Computed values

crystal; space group; measured; theory; result
NiBe7B; R3m; -; DFT-r2SCAN; "calculated density 3.01 g/cm³; crystal binding energy relative to isolated atoms 4.10 eV/atom; total DOS at the Fermi energy 0.19 per eV per atom"
Al₄RbCs₃Cl₁₆; Pm, #6; -; DD-r2SCANH with spin-orbit coupling; theoretical bandgap energy 9.2 eV
CuCsH₂; Fd-3m, #227; -; DFT-r2SCAN; cell volume per atom 16 Å³ per atom
AlSbSe₂S; Pnma, #62; -; r2SCAN+rVV10; cell volume per atom 23 Å³ per atom
Mn2CrI3Br4; C2/m; -; r2SCAN+rVV10; E_f -0.8 eV/atom
AuRbTe; Pnma, #62; AuRbTe (P63/mmc): volume 32.81 Å³/atom (diffraction); r2SCAN+rVV10; cell volume per atom 36 Å³ per atom
HfScAcBaO₆; R3, #146; -; DFT-r2SCAN; cell volume per atom 14 Å³ per atom
ScNbN2; R3m; -; DFT-r2SCAN; "calculated density 6.28 g/cm³; signed distance to the hull of all other phases (positive above) 109 meV atom⁻¹; crystal binding energy relative to isolated atoms 6.77 eV/atom"